NbW₂RuN₄ in No. 156 / DFT (PBEsol) / bulk modulus: 321 GPa
Pd₂AgAs in No. 225 / HISS / volume: 15.7 Å³/atom
ordered Cs₀.₂₅Rb₀.₂₅Li₀.₅Cl in No. 38 / PET-OMat-S (machine-learned potential) / shear modulus (Hill average): 8.29 GPa / Young's modulus (Hill average): 21.36 GPa / highest zone-centre vibration of the computed cell: 351.3 cm⁻¹ / Poisson's ratio (Hill average): 0.289 / longitudinal speed of sound in a polycrystal: 3.237 km/s / transverse speed of sound in a polycrystal: 1.765 km/s
Hf₄C₂AsSe in No. 187 / HSE06 hybrid DFT / calculated band gap: 0.00 eV
BeAg₂PbTe₄ in No. 121 / r2SCAN meta-GGA / volume: 31.2 Å³/atom
MgScZr in No. 156 / HSE06 hybrid DFT / density of states within about 0.2 eV of the Fermi level: 0.749 states/eV per atom / shear modulus (Hill average): 36.00 GPa / Young's modulus (Hill average): 89.70 GPa / elastic constant C11: 114.9 GPa / elastic constant C12: 44.29 GPa / elastic constant C13: 16.98 GPa
Zr₂RuZn₂ in No. 139 / DFT (PBEsol) / density of states within about 0.2 eV of the Fermi level: 0.750 states/eV per atom / shear modulus (Hill average): 34.69 GPa / Young's modulus (Hill average): 95.39 GPa / elastic constant C11: 212.6 GPa / elastic constant C12: 91.56 GPa / elastic constant C13: 88.91 GPa
beta-molybdenum digermanide in No. 139 / OFR2 / volume: 14.9 Å³/atom; vs experiment: MoGe2 (Pnma): volume = 15.65 Å³/atom (diffraction)
ordered In₀.₂Al₀.₈Sb in No. 8 / r²SCAN+rVV10+SOC / volume: 30.2 Å³/atom
Cs₅AgCl₄ in No. 139, +1.6% strain along the [001] axis, no transverse cell relaxation / PBEsol+D3(BJ) / calculated band gap: 1.24 eV
niobium hemicarbide in No. 164, under uniaxial strain of -3.6% in the [0001] direction / HSE06 hybrid DFT / density of states within about 0.2 eV of the Fermi level: 0.250 states/eV per atom / mean Fermi velocity: 4.162 10⁵ m/s / energy relative to the unstrained cell: 23.42 meV/atom / uniaxial stress, positive in tension: -16.14 GPa
Pb₂CaSnTe₄ in No. 10 / HLE17 (remark: doubtful) / mean electron effective mass: 0.17 m_e